DFT results

mBEEF run on Sc3SiC (#221) finished: cell volume per atom = 17.3 Å^3/atom
PBEsol run on Ag2HgBr2I2 (#1) finished: cell volume per atom = 33.3 Å^3/atom
PET-OMAD-S (machine-learned potential) run on pyrite-type germanium oxide finished: cell volume per atom = 8.7 Å^3/atom; vs experiment: GeO2 (P42/mnm): volume 9.21 Å³/atom (diffraction)
LDA run on 3R-niobium(IV) selenide, -0.5% (0001) biaxial strain finished: cell volume per atom = 20.5 Å^3/atom; vs experiment: unstrained NbSe2 (R3m): volume 21.62 Å³/atom (diffraction)
LDA run on TiZr3SSe7 (#156), -0.5% (0001) biaxial strain finished: cell volume per atom = 22.2 Å^3/atom
PBEsol run on BaMn2Bi2 (I4/mmm), at 2 GPa finished: cell volume per atom = 26.1 Å^3/atom
r2SCAN run on IrNi2MgB (#123) finished: cell volume per atom = 12.0 Å^3/atom
PBEsol run on RbNaNb2O6 (#6) (remark: doubtful: it relaxed to a cell whose proportions differ from the given one's by over 8%) finished: cell volume per atom = 12.9 Å^3/atom
revPBE0 run on stannite CCdTS, 6 GPa finished: cell volume per atom = 20.3 Å^3/atom
r2SCAN run on LaCr2Si2C (#123) finished: cell volume per atom = 14.5 Å^3/atom
r2SCAN run on In4S5Te (C2/m) finished: cell volume per atom = 24.7 Å^3/atom
r2SCAN run on BaC2N2S2 (#15) finished: cell volume per atom = 21.8 Å^3/atom; vs experiment: volume 21.29 Å³/atom (diffraction)
PBEsol run on In4GaPAs4 (#160), +4.5% (0001) biaxial strain finished: cell volume per atom = 28.2 Å^3/atom
PBEsol run on Cs2K3NaH4F2 (#5) finished: cell volume per atom = 22.8 Å^3/atom
PBEsol run on Cd5S4Se (#8), +4.5% [010] uniaxial strain finished: cell volume per atom = 25.6 Å^3/atom
PET-MAD-S 1.6 (machine-learned potential) run on GaAlBP3 (#156) finished: cell volume per atom = 17.4 Å^3/atom
BLYP run on Mg3CdTe4 (#215) finished: cell volume per atom = 36.5 Å^3/atom
TM run on In2GaAlP4 (#156) finished: cell volume per atom = 22.7 Å^3/atom
PBEsol run on Al3GaAs2Sb2 (#5) finished: cell volume per atom = 25.7 Å^3/atom
r²SCAN+D3(BJ) run on Sn2TiS2Se4 (P3m1) finished: cell volume per atom = 23.9 Å^3/atom
vdW-DF-C09 run on AsP (P-3m1) (remark: doubtful: it relaxed to a cell whose proportions differ from the given one's by over 8%) finished: cell volume per atom = 21.5 Å^3/atom
PBEsol run on Li2Sn2BrCl5 (#1) finished: cell volume per atom = 24.7 Å^3/atom
PET-MAD-S 1.6 (machine-learned potential) run on SrMgZn4 (#191) finished: cell volume per atom = 20.3 Å^3/atom
r2SCAN run on LaAuAs (#194) finished: cell volume per atom = 23.9 Å^3/atom